With r2SCAN, we obtain for NaRaCoH6 in F-43m a static permittivity of 10.6.

Calculations on ordered Sn0.5Ge0.5I2 in P2_1 with HSE06+D3 yield an energy of formation of -0.38 eV/atom.

With r2SCAN, we obtain for CsCl-type YIr (remark: the magnetic order is undecided) a largest atomic moment of 0.23 μB and a size of the spin polarisation at Fermi level of 0.0 %.

Calculations on HgAs2O6 in P-31m with HSE06 yield a volume of 11.4 Å³/atom. Experimentally, it has a volume of 11.28 Å³/atom (293 K, diffraction).

Calculations on HfPtZn in Cmcm with isotropic Eliashberg theory in PBEsol yield a superconducting temperature by isotropic Eliashberg theory of 1.5 K.

With r2SCAN, we obtain for ScZrS2 in P6_3/mmc a logarithmic mean energy of the phonons that couple in r2SCAN of 24.9 meV and a product of λ and the phonons' mean square energy in r2SCAN of 246 meV².

Calculations on sodium monogermanide (NaGe) in P4/mmm with r2SCAN yield a ratio of the second-greatest to the greatest of the three principal plasma energies of 1.

With r2SCAN+rVV10, we obtain for ScMo6S8 in R-3 a volume of 17.5 Å³/atom.

Calculations on TbInTa2O8 in P2 with r2SCAN yield a shear modulus of 53.6 GPa and a Young's modulus of 144 GPa.

With r2SCAN, we obtain for gallium sesquitelluride (Ga2Te3) in Cc a density of 5.40 g/cm³, an energy above competing phases of -3 meV/atom and a cohesive energy of 2.90 eV/atom. As measured, Ga2Te3 (F-43m) has a cohesive energy of 3.04 eV per atom (heats of formation). As measured, Ga2Te3 (sphalerite, F-43m) has a density of 5.75 g/cm³.

Calculations on LiBaAu in P-6m2 (wavelength: 530, thickness: 10) with PBE, for the best-conducting or the mean polarisation yield an energy of the lowest plasmon for the best-conducting or the mean polarisation of 3.25 eV.

Calculations on WBeB in P-6m2 with r2SCAN yield a share of sunlight that a flat surface absorbs of 41 %, a plasmonic quality −ε1/ε2 at 633 nm of 0.09, a reflectance at 633 nm of 59 %, a contrast of the reflectance between polarisations at 633 nm of 6 points and a ratio of the second-greatest to the greatest of the three principal plasma energies of 0.89.

Calculations on Y2Sb2TeI in P4/nmm with PBE yield an energy of formation of -1.05 eV/atom.

Calculations on SrZn3ZrN4 in P4_2/m with r2SCAN yield a net moment of 0.00 μB/atom.

With r2SCAN, we obtain for Th2Cu in I4/mcm a lowest plasma frequency of any direction of 3.79 eV, a highest plasma frequency of any direction of 4.96 eV, a root-mean-square Fermi velocity of 3.95 10⁵ m/s, a resistivity times mean free path of 12.0 10⁻¹⁶ Ω m², a resistivity times mean free path, along the best axis of 9.4 10⁻¹⁶ Ω m² and a resistivity times mean free path, along the worst axis of 13.8 10⁻¹⁶ Ω m².

Calculations on LiRaCl3 in Pm-3m with r2SCAN (remark: without LO-TO splitting) yield a top optical phonon of 289 cm-1.

Calculations on copper scandium oxide (CuScO2) in R-3m (temperature: 300, grain: 20) with Boltzmann equation in PET-MAD, on a structure that the potential relaxed and DFT didn't yield a mean lattice thermal conductivity at 300 K by the Boltzmann equation in a learned potential of 22.79 W/(m K), a lattice thermal conductivity in its best direction at 300 K by the Boltzmann equation in a learned potential of 32.43 W/(m K), a lattice thermal conductivity in its worst direction at 300 K by the Boltzmann equation in a learned potential of 17.97 W/(m K), a ratio of the best direction's lattice thermal conductivity to the worst's at 300 K by the Boltzmann equation in a learned potential of 1.80, a mean lattice thermal conductivity with one isotope of each element at 300 K by the Boltzmann equation in a learned potential of 23.23 W/(m K) and a mean width of the phonons, as a share of their frequency, at 300 K by the Boltzmann equation in a learned potential of 1.4 %.

Calculations on V3AlC in Pm-3m with PBEsol yield a density of 5.18 g/cm³ and a states at Fermi level of 1.47 per eV per atom.

With r2SCAN, we obtain for Rh5CdZnIn37 in P4 (wavelength: 633, thickness: 10) a least plasma energy over polarisations of 2.51 eV, a ratio of the second-greatest to the greatest of the three principal plasma energies of 1, a reflectance at 633 nm of 72 %, a plasmonic quality −ε1/ε2 at 633 nm of 0.65, a lightness L* of 87 and a redness a* of 0.00.

Calculations on ScGaS2 in R-3m with HSE06 yield a computed band gap of 0.87 eV.

With G0W0 with spin-orbit coupling, we obtain for CsNa2As in Fm-3m a computed band gap of 1.73 eV.

With r2SCAN, we obtain for Sr2(BN2)(N3) in R-3m a density of 2.93 g/cm³, an energy above competing phases of 42 meV/atom and a cohesive energy of 5.02 eV/atom.

With r2SCAN, we obtain for NiSi4 in P-3m1 a density of 3.32 g/cm³, an energy above competing phases of 120 meV/atom, a cohesive energy of 4.76 eV/atom and a states at Fermi level of 0.14 per eV per atom.

With r2SCAN, we obtain for BaTeS2 in P-42_1m an energy of formation of -1.27 eV/atom.

Calculations on ZrGeTe3Se in Pnma with r2SCAN+rVV10 yield a volume of 30.5 Å³/atom.

With HSE06, on the structure from r2SCAN, we obtain for calcium thiocyanate (Ca(SCN)2) in Pm an electronic permittivity in HSE06 of 3.19.

With r2SCAN+rVV10, we obtain for magnesium chlorite (Mg(ClO2)2) in Ccce a computed band gap of 2.97 eV.

Calculations on SrAl2H2 in P-3m1 with PBEsol yield a density of 2.99 g/cm³ and a states at Fermi level of 0.06 per eV per atom.

Calculations on CuCoO2 in P6_3/mmc with r2SCAN+U yield a volume of 9.8 Å³/atom. In experiments on CuCoO2 (R-3m), the volume is 10.05 Å³/atom (diffraction).

With r2SCAN, from the optical spectrum, we obtain for Ba4Ge in Pm-3m a plasma energy of the free electrons of 1.29 eV.

Calculations on BaAl2Ge2 in I4/mmm with r2SCAN yield a density of 4.70 g/cm³, an energy above competing phases of 11 meV/atom, a cohesive energy of 3.88 eV/atom and a states at Fermi level of 0.19 per eV per atom.

Calculations on PtGaGe in F-43m with PBEsol yield a computed band gap of 0.00 eV.